Computed values

| crystal | symmetry | system | functional | remark | result | observed |
|---|---|---|---|---|---|---|
| ordered MoS1.5Se0.5 | Pm, monoclinic | - | LDA | doubtful | average electron effective mass 0.58 mₑ | - |
| lithium aluminium oxide (LiAlO2) | P4_12_12, tetragonal | neutral Al vacancy, 32-site supercell | GGA-PBEsol | - | net spin magnetic moment per cell 3 Bohr magnetons; largest on-site spin moment 0.512 Bohr magnetons | - |
| InGaSSe | R3m, rhombohedral | 2D slab, layer count 1 | PBE+D3(BJ) | - | heat of formation -0.5 eV atom⁻¹ | - |
| geikielite (MgTiO3) | R-3 | - | MACE-MPA-0 (machine-learned potential) | - | V/N 11 Å3/atom | volume 10.25 Å³/atom (diffraction) |
| AgO | I41/a | - | GGA-PBE | doubtful: the gap is so narrow that the bands may be crossed or inverted | computed minimum direct energy gap 0.349 eV | - |
| Sn3Si2Ge | I-4m2, tetragonal | - | PET-OMAD-S (machine-learned potential) | - | heat of formation 0.1 eV atom⁻¹ | - |
| PbBrI | R3m, rhombohedral | 2D slab, number of layers: 3 | rev-vdW-DF2 | - | computed minimum direct energy gap 2.315 eV | - |
| monoclinic InGaO3 | - | (001) face, slab thickness = 17.7 Å | GGA-PBEsol | - | average distance from each atom to its closest neighbor 1.898 Å; vertical distance between the film's topmost and bottommost nuclei 16.70 Å; shortest interatomic distance d_min 1.817 Å | - |
| TaVO4 | Cmmm | - | LDA | - | DOS near EF (about ±0.4 eV) 0.542 states/eV per atom; degree of spin polarisation around EF 79.62 %; largest on-site spin moment 1.603 Bohr magnetons | - |
| yttrium titanium silicide (YTiSi) | P4/nmm, tetragonal | (100) face, slab thickness = 6.1 Å | GGA-PBE | - | work function φ 3.5 eV | - |
| MgZnAsCl | P3m1, trigonal | 2D slab, layer count 1 | HSE | - | computed minimum direct energy gap 0.546 eV | - |
| ordered Si0.75Ge0.25 | Imm2, orthorhombic | - | LDA | - | computed band gap 0.2 eV | - |
| rhombohedral germanium(II) selenide | R3m, rhombohedral | neutral O at an interstitial site, 32-site supercell | GGA-PBE | - | maximum displacement of a host atom from its unrelaxed position 0.841 Å | - |
| 1T-titanium(IV) selenide | - | - | LDA | - | heat of formation -1.2 eV atom⁻¹ | - |
| zincblende zinc telluride | - | (110) face, slab thickness = 13.0 Å | GGA-PBEsol | - | electron affinity (EA) 3.5 eV | ZnTe (cubic, F-43m): electron affinity 3.53 eV (298 K) |
| PtSeTe | P3m1 | (11-20) surface, 7.8 Å film | GGA-PBE | - | work function φ 4.9 eV | - |
| Ag10SbPS8 | Cm | neutral Ag vacancy (site 3 of 6), 40-atom cell, from the pure elements | r2SCAN+D3(BJ)-ATM | doubtful: it includes the strain energy of another functional's geometry | energy of formation 0.6 eV | - |
| Cd2NF | R-3m, rhombohedral | (11-20) face, slab thickness = 3.5 Å | LDA | - | work function φ 4.6 eV | - |
| ordered Ga2Se1.5S1.5 | P1, triclinic | - | GGA-PBE | doubtful | directionally averaged hole effective mass (harmonic mean) 0.426 mₑ | - |
| ordered AlP0.8As0.2 | Cm, monoclinic | neutral P vacancy (site 1 of 2), 30-site supercell | GGA-PBEsol | doubtful: it relaxed to a cell whose proportions differ from the given one's by over 8% | net spin magnetic moment per cell 0.998 Bohr magnetons; largest on-site spin moment 0.048 Bohr magnetons | - |
| In2GaBAl4N8 | Cm, monoclinic | - | GGA-PBE | doubtful: it includes the strain energy of another functional's geometry | enthalpy of mixing ΔH_mix from the Pm end members InGaAl2N4 and InBAl2N4 22.74 meV per atom | - |
| NiAs-type SnCu | P63/mmc | - | LDA | - | DOS near EF (about ±0.2 eV) 0.329 states/eV per atom; mean carrier speed at the Fermi energy 11.25 10⁵ m/s | - |
| CaMnBi2 intermetallic | P4/nmm, tetragonal | (100) face, slab thickness = 6.8 Å | GGA-PBEsol | not the ground state | DOS near EF (about ±0.2 eV) 0.689 states/eV per atom; degree of spin polarisation around EF -6.85 %; largest on-site spin moment 2.758 Bohr magnetons | - |
| NiCu2 intermetallic | Fm-3m, cubic | Mn replacing Ni, sublattice concentration 1/8 | GGA-PBE | doubtful: the moment doesn't fit the electron count, so bands are partly filled on this k-mesh | net spin magnetic moment per cell 3.845 Bohr magnetons; largest on-site spin moment 3.604 Bohr magnetons | - |